Calculated properties

We ran DFT (PBEsol) on HfTiB2 in Pmn21 and found that its formation energy from the elements is -0.8 eV per atom.
We ran DFT (PBEsol) on CeSb in Fm3̄m (+2% biaxial strain in (001), no Poisson relaxation) and found that its mean distance to the closest neighbouring atom is 3.128 Å, its d_min(Ce–first shell) is 3.128 Å and its maximum distance from Ce to its first-shell neighbors is 3.191 Å.
We ran DFT (PBE) on Hf₂TiVO₈ in Cmm2 (remark: doubtful: it includes the strain energy of another functional's geometry) and found that its formation energy from the elements is -3.1 eV per atom.
When Ta5Nb in P2/m is calculated with DFT (PBEsol), the average volume per atom is 18 Å3/atom.
We ran rSCAN on B1 NbC and found that its electronic DOS in a window of about ±0.2 eV centered on the Fermi energy is 0.361 states/eV per atom and its average band velocity magnitude at EF is 8.275 10⁵ m/s.
We ran MACE-MPA-0 (machine-learned potential) on BaZr3O6 in P4/mmm and found that its formation energy from the elements is -2.8 eV per atom.
We ran PBE+U on La₂MnNiO₆ in P2₁/c and found that its lattice constant a is 5.538 Å, its unit-cell parameter b is 5.554 Å, its lattice parameter c is 9.574 Å and its β (conventional cell) is 125.2 °. In the lab, it shows a = 5.464, b = 5.512 Å (powder X-ray diffraction, on the paper's own axes).
When MgIr₆Ga₆ in P6/mmm is calculated with DFT-LDA, the electronic DOS in a window of about ±0.4 eV centered on the Fermi energy is 0.625 states/eV per atom.
We ran SevenNet-l3i5 (machine-learned potential) on In2PSb in P3m1 and found that its average volume per atom is 32 Å3/atom.
When Rb₂PdF₆ in Fm3̄m (-3% biaxial strain in (001), no Poisson relaxation) is calculated with rev-vdW-DF2, the calculated Eg (direct) is 2.125 eV.
When AlGa₃P₄ in P4̄3m (at the lattice parameters of AlIn₃P₄) is calculated with r2SCAN meta-GGA, the hole effective mass (harmonic mean over directions) is 0.181 mₑ.
When CdZnSe2 in R3m (+1.5% biaxial strain in the (0001) plane) is calculated with Stillinger-Weber (force field), the strain energy is 4.512 meV per atom and the average in-plane stress (tensile positive) is 1.892 GPa.